Simulation summary

compound  space group  case  method  remark  result  expt.
awaruite (Ni3Fe)  -  Au dopant on a Fe site (Au_Fe), 1 out of 8  r2SCAN meta-GGA  -  density of states within about 0.4 eV of the Fermi level 0.610 states/eV per atom; spin polarisation near the Fermi level -55.89 %; net spin moment of the cell 38.55 μB; largest spin moment on one atom 3.227 μB  -
Ta4W5  P-3m1  -  PET-OMAD-S (machine-learned potential)  -  shear modulus (Hill average) 77.02 GPa; Young's modulus (Hill average) 208.5 GPa; elastic constant C11 339.9 GPa; elastic constant C12 187.9 GPa; elastic constant C13 185.5 GPa; elastic constant C33 339.7 GPa  -
V5Pd  C2/m  (110) surface, 11.4 Å film  rVV10  -  density of states within about 0.2 eV of the Fermi level 1.036 states/eV per atom  -
ScNiSn  P-62m, #189  -  HSE06 hybrid DFT  -  calculated band gap 0.00 eV  -
Cs2LuAgCl6  Fm-3m, #225  neutral vacancy on the Cl sublattice (V_Cl), supercell of 40 atoms  PBEsol+D3  -  net spin moment of the cell 1 μB; largest spin moment on one atom 0.476 μB  -
W2TiMoTe8  Pmm2, #25  neutral vacancy on the W sublattice (V_W) (site 1 of 2), 24-site supercell, all Δμ = 0 relative to the elemental phases  PET-MAD-S 1.6 (machine-learned potential)  doubtful: it includes the strain energy of another functional's geometry  formation energy 2.18 eV  -
In4Ga4As7Sb  Pm, #6  neutral vacancy on the Ga sublattice (V_Ga) (site 1 of 4), 32-site supercell, all Δμ = 0 relative to the elemental phases  GGA-PBEsol  doubtful  formation energy 2.10 eV  -
wolframite-type MgMoO4 (110) surface  -  7.2 Å thick film  HSE06 hybrid DFT  -  calculated band gap 4.52 eV  MgMoO4 (C2/m): optical gap = 4.97 eV (the energy at which the edge's Urbach tails converge, from 100 to 500 K, by optical absorption, on a single crystal)
Mg9LaY2  C2/m  -  r2SCAN meta-GGA  -  lattice constant a 10.51 Å; lattice constant b 6.066 Å; lattice constant c 10.45 Å  -
Sc4TaNb3O16  C2, #5  -  GGA-PBEsol  -  formation energy -3.21 eV/atom  -
RbB2NbO6  Pmn21  Mo substituting for Nb, 1 in 4  MS0  -  net spin moment of the cell 0.999 μB; largest spin moment on one atom 0.844 μB  -
KLaO2  P63/mmc, #194  neutral vacancy on the K sublattice (V_K), 32-site supercell, all Δμ = 0 relative to the elemental phases  SCAN+rVV10  doubtful: it includes the strain energy of another functional's geometry  formation energy 3.87 eV  -